K3Na4Si3(BF4)F18 (Imm2): calculated and measured properties

Volume. Calculations give 12.95 Å³/atom with r²SCAN. Experiment gives 13.13 Å³/atom (diffraction).